First-principles data

Formula; Space group; Method; Atomic volume [Å3/atom]; observed
hexagonal Zr3N4; P6_3; PBE; 15; Zr3N4 (I-43d): volume = 10.94 Å³/atom (diffraction)
MnFeAs; Pnma; r2SCAN; 14; MnFeAs (P4/nmm): volume = 14.00 Å³/atom (diffraction)